{"formula": "Hf2CAs", "sg": "P63/mmc", "xc": "r²SCAN", "density [g/cm³]": 11.64, "energy above competing phases [meV/atom]": 20, "cohesive energy [eV/atom]": 6.90, "states at Fermi level [per eV per atom]": 0.46}
{"formula": "kesterite-type SnCdCu2S4", "experiment": "SnCdCu2S4 (tetragonal, I-42m): density 4.766 g/cm³ (X-ray density)", "xc": "r2SCAN+rVV10", "density [g/cm³]": 4.83, "energy above competing phases [meV/atom]": 11, "cohesive energy [eV/atom]": 3.69}
{"formula": "magnesium indium telluride (Mg2In2Te5)", "sg": "P-3m1", "case": "(0001) surface plane", "xc": "RPBE", "adsorption energy of H by RPBE [eV]": 1.68}
{"formula": "calcium zirconium nitride (CaZrN2)", "sg": "R-3m", "xc": "the study of doping limits (r2SCAN, against HSE06's band edges)", "n-type doping limit below the conduction-band bottom [eV]": -1.07, "p-type doping limit above the valence-band top [eV]": 0.55, "lower doping limit [eV]": -1.07}
{"formula": "HgGeS (010)", "sg": "Pmmn", "xc": "r2SCAN+rVV10", "remark": "perhaps lowered by a distortion", "surface energy [J/m²]": 0.29}
{"formula": "CuGeAsTe", "sg": "R3m", "xc": "r²SCAN", "volume [Å³ per atom]": 24.6}
{"formula": "ordered CdSe0.25S0.75", "sg": "Pmn2_1", "case": "interstitial lithium atom", "xc": "the study of a defect (r2SCAN, against HSE06's band edges)", "defect's formation energy in mid-gap, under the growth that favours it [eV]": -0.12, "interstitial's formation energy in mid-gap, from its element [eV]": -1.57}
{"formula": "CaGe2O5", "sg": "P-1", "experiment": "volume 11.35 Å³/atom (diffraction)", "xc": "r²SCAN", "volume [Å³ per atom]": 11.4}
{"formula": "MgCu2GeSe4", "sg": "I-42m", "xc": "HSE06", "theoretical band gap [eV]": 1.28}
{"formula": "Mn11Pb8 intermetallic", "sg": "Pnma", "case": "(101) surface plane", "xc": "r²SCAN", "remark": "perhaps lowered by a distortion", "surface energy [J/m²]": 0.72}
{"formula": "magnesium zirconium oxide (Mg2ZrO4)", "sg": "Pbam", "xc": "r²SCAN", "formation energy [eV per atom]": -3.20}
{"formula": "potassium strontium cadmium antimonide (K2SrCdSb2)", "sg": "Pmc2_1", "xc": "r2SCAN+rVV10", "shear modulus [GPa]": 16, "Young's modulus [GPa]": 41}
{"formula": "silver mercury aluminum telluride (AgHg2AlTe4)", "sg": "I-42m", "xc": "r²SCAN", "volume [Å³ per atom]": 33.0}
{"formula": "Ti3Ir3Al2 intermetallic", "sg": "R3m", "xc": "PBEsol", "net magnetic moment [μB per atom]": 0.00}
{"formula": "Nb3Pd", "sg": "Cmmm", "xc": "r²SCAN", "bulk modulus [GPa]": 187}
{"formula": "1T-SnSe2", "xc": "DD-RSH-CAM with spin-orbit coupling", "theoretical excess of the least direct gap over the band gap by DD-RSH-CAM [eV]": 0.63}
{"formula": "Nd2Te5", "sg": "Cmcm", "xc": "r2SCAN+rVV10", "remark": "4f moments left out", "net magnetic moment [μB per atom]": 0.00}
{"formula": "mercury zinc sulfide (HgZn2S3)", "sg": "Imm2", "xc": "r2SCAN+rVV10", "formation energy [eV per atom]": -0.71}
{"formula": "yttrium copper vanadium oxide (YCu3V4O12)", "sg": "Im-3", "xc": "r²SCAN", "shear modulus [GPa]": 114, "Young's modulus [GPa]": 296}
{"formula": "CdSiAsP", "sg": "Cc", "xc": "r2SCAN+D4", "formation energy [eV per atom]": -0.24}
{"formula": "calcium tantalum oxide (Ca2Ta8O11)", "sg": "I4/mmm", "xc": "r²SCAN", "net magnetic moment [μB per atom]": 0.00}
{"formula": "LaPt2Al3", "sg": "C2/m", "xc": "r²SCAN", "formation energy [eV per atom]": -1.10}
{"formula": "barium rhodium boride (Ba5Rh14B10)", "sg": "Fmmm", "xc": "r²SCAN", "density [g/cm³]": 8.87, "energy above competing phases [meV/atom]": 4, "cohesive energy [eV/atom]": 5.63, "states at Fermi level [per eV per atom]": 0.22}
{"formula": "PtS-type PtO (210)", "xc": "r²SCAN", "surface energy [J/m²]": 1.17}